DFT results

According to PET-OMAD-S+D3(BJ) (machine-learned potential), 36H-carborundum in P3m1, #156 (+0.5% biaxial strain in the (0001) plane) has a volume of 10.3 Å³ per atom. As measured, unstrained SiC (P3m1) has a volume of 10.33 Å³/atom (diffraction).
According to GGA-PBEsol, Pt3Sn in Fm-3m, #225 has a volume of 16.3 Å³ per atom. Experimentally, Pt3Sn (Pm-3m) has a volume of 16.00 Å³/atom (diffraction).
According to r2SCAN meta-GGA, Al3BN2P2 in P3m1 has a volume of 13.1 Å³ per atom.
According to AM05, lanthanum diselenide in P4/nmm, #129 has a volume of 25.4 Å³ per atom.
At the rVV10 level, C6H8N2 in P2_1/c, #14 shows a volume of 8.6 Å³ per atom. As measured, it has a volume of 9.10 Å³/atom (20 K, diffraction).
According to rev-vdW-DF2, SrGe2I6 in C2/m, #12 (-1% biaxial strain in the (001) plane) has a volume of 38.8 Å³ per atom.
At the r2SCAN meta-GGA level, InNiF3 in Pm-3m, #221 shows a volume of 13.5 Å³ per atom.
At the SevenNet-0 (machine-learned potential) level, CaCu2Se2 in P-3m1, #164 shows a volume of 19.9 Å³ per atom.
According to HSE06 hybrid DFT, Fe3Pt12Al in P4/mmm, #123 (remark: doubtful) has a volume of 14.7 Å³ per atom.
According to SevenNet-l3i5 (machine-learned potential), NiCu2In3 in P3m1, #156 has a volume of 18.8 Å³ per atom.
According to B3LYP, Pb2Zn3S2Se3 in Imm2, #44 has a volume of 28.4 Å³ per atom.
At the r2SCAN+rVV10 level, SnGe3O6 in R3, #146 shows a volume of 14.2 Å³ per atom.
According to rev-vdW-DF2, CuMoSe3Te in Pm, #6 has a volume of 21.8 Å³ per atom.
According to PET-OMat-S (machine-learned potential), PdIn2F5 in P4/mmm, #123 (-1% biaxial strain in the (001) plane) has a volume of 19.7 Å³ per atom.
According to GGA-PBEsol, MgCoGa in P4/nmm, #129 has a volume of 15.5 Å³ per atom.
At the HSE06 hybrid DFT level, Zr3Pd2PtIn3 in P-62m shows a volume of 19.4 Å³ per atom.